Calculated properties

ZrPt7 (Fm-3m) (uniaxially strained by +1.5% along [111]) was studied in r²SCAN, where its mean atomic volume equals 15.9 Å^3/atom.

Mg3Zn3Se4Te2 (P3m1) was studied in AM05, where its mean atomic volume equals 27.1 Å^3/atom.

Zn2MoO4 (C2/c) was studied in r²SCAN, where its mean atomic volume equals 13.3 Å^3/atom.

Within PBEsol, CuPdCo2O4 (P2/m) is found to have a mean atomic volume of 9.9 Å^3/atom.

Within PET-MAD-S 1.6 (machine-learned potential), Ba6SnO8 (Fm-3m) is found to have a mean atomic volume of 20.8 Å^3/atom.

Pd5AuCu8 (Amm2) (at a pressure of 10 GPa) was studied in r²SCAN, where its mean atomic volume equals 12.5 Å^3/atom.

Ga5N2P3 (R3m) was studied in PBEsol, where its mean atomic volume equals 16.4 Å^3/atom.

B7Bi3As2Sb2 (R3m) was studied in PET-MAD-S 1.6 (machine-learned potential), where its mean atomic volume equals 17.8 Å^3/atom.

As measured, unstrained Cu2ZnSnSe4 (I-42m) has a volume of 22.93 Å³/atom (diffraction). Within PBEsol, kesterite copper zinc tin selenide (I-4) (+1.5% (110) biaxial strain) is found to have a mean atomic volume of 23.1 Å^3/atom.

Within PBEsol, Al8N2P4SbAs (Fmm2) (uniaxially strained by +3% along [001]) is found to have a mean atomic volume of 18.6 Å^3/atom.

When unstrained Nb2O5 (C2/c) is measured, the volume is 11.91 Å³/atom (diffraction). N-diniobium pentoxide (C2/m) (-1% (001) biaxial strain) was studied in r²SCAN, where its mean atomic volume equals 13.9 Å^3/atom.

Fe3Co3PdNi5 (Pmm2) (at a pressure of 16 GPa) was studied in EAM (force field), where its mean atomic volume equals 10.6 Å^3/atom.

BaPb (P-1) was studied in HISS, where its mean atomic volume equals 38.0 Å^3/atom.

Within r2SCAN+D4, C6H5FN2 (P-1) (at a pressure of 4.5 GPa) is found to have a mean atomic volume of 8.2 Å^3/atom.

Within PET-MAD-S 1.6 (machine-learned potential), LuNiGa5 (P4/mmm) is found to have a mean atomic volume of 16.5 Å^3/atom.

Pt2FeSi (Fmmm) was studied in PET-OMat-S (machine-learned potential), where its mean atomic volume equals 14.0 Å^3/atom.

InGe2 (I4/mmm) was studied in MACE-MPA-0 (machine-learned potential) (remark: doubtful: it relaxed to a cell whose proportions differ from the given one's by over 8%), where its mean atomic volume equals 22.4 Å^3/atom.

As measured, Y2C (R-3m) has a volume of 22.71 Å³/atom (diffraction). Y2C (yttrium hypocarbide) (R-3m) was studied in PBEsol, where its mean atomic volume equals 22.3 Å^3/atom.

FeCoPd6 (P4/mmm) (-1.5% (001) biaxial strain) was studied in PBEsol, where its mean atomic volume equals 13.7 Å^3/atom.

Within PBEsol, BeCu2GeTe4 (I-4) is found to have a mean atomic volume of 25.1 Å^3/atom.

MoPd3Si5 (P3m1) was studied in PET-OMat-S (machine-learned potential), where its mean atomic volume equals 16.4 Å^3/atom.

Experiment gives GaP (F-43m) a volume of 20.24 Å³/atom (diffraction). GaP (gallium monophosphide) (Pa-3) was studied in GFN1-xTB (tight binding), where its mean atomic volume equals 21.0 Å^3/atom.

Within r²SCAN, ordered Ge0.2Si0.8 (I-4m2) is found to have a mean atomic volume of 20.6 Å^3/atom.

Within SG4, RuCo2Si4 (R-3m) is found to have a mean atomic volume of 12.9 Å^3/atom.